Computed values

## C15 GdRh$_{2}$
vdW-DF-cx results
cell length a: 7.475 Å
measured: a = 7.525 Å (MgCu2 type)

## LiMnPO4 (space group Pnma)
revPBE+D3 results
remark: D3 may have made this false
cell length a: 10.367 Å
b-axis lattice constant: 6.086 Å
c-axis lattice parameter: 4.721 Å
measured: a = 10.419, b = 6.088, c = 4.73 Å (150 K, four-circle X-ray diffraction, on the paper's own axes)

## rocksalt SrS (space group Fm$\bar{3}$m)
r2SCAN+D4 results
cell length a: 6.026 Å
measured: a = 6.02 Å (cubic)

## Zn$_{2}$Mo$_{3}$O$_{8}$ (space group P6$_{3}$mc)
B3LYP results
cell length a: 5.809 Å
c-axis lattice parameter: 10.043 Å
measured: a = 5.784 Å (hexagonal layered Mo3O8 type, powder XRD)

## Tl$_{2}$Ba$_{2}$CaCu$_{2}$O$_{8}$ (space group I4/mmm)
r2SCAN+rVV10 results
cell length a: 3.829 Å
c-axis lattice parameter: 29.780 Å
measured: a = 3.86, c = 29.39 Å (Bi2212 type)

## Rh$_{2}$TiSn (space group I4/mmm)
optB88-vdW results
cell length a: 4.143 Å
c-axis lattice parameter: 7.367 Å

## skutterudite CoAs$_{3}$
DFT (PBEsol) results
cell length a: 8.152 Å
measured: a = 8.206 Å (skutterudite, 298 K)

## kagome Fe$_{3}$Sn$_{2}$
revPBE results
cell length a: 5.365 Å
c-axis lattice parameter: 19.979 Å
measured: a = 5.344, c = 19.845 Å (rhombohedral)

## CsMnBr$_{3}$ (space group P6$_{3}$/mmc)
DFT (PBEsol) results
cell length a: 7.540 Å
c-axis lattice parameter: 6.310 Å
measured: a = 7.618 Å (CsNiCl3 type)

## alpha-Na$_{2}$B$_{4}$O$_{7}$ (space group P$\bar{1}$)
rev-vdW-DF2 results
cell length a: 6.546 Å
b-axis lattice constant: 8.614 Å
c-axis lattice parameter: 10.494 Å
lattice angle α: 93.32 degrees
crystallographic angle β: 94.86 degrees
lattice angle γ: 90.66 degrees

## α-MnSO$_{4}$
optB88-vdW results
cell length a: 5.335 Å
b-axis lattice constant: 8.054 Å
c-axis lattice parameter: 6.752 Å
measured: a = 5.267, b = 8.046, c = 6.848 Å (diffraction, on the paper's own axes)

## AlSb (space group F$\bar{4}$3m)
r2SCAN-L results
cell length a: 6.177 Å
measured: a = 6.136 Å (zincblende, 298 K)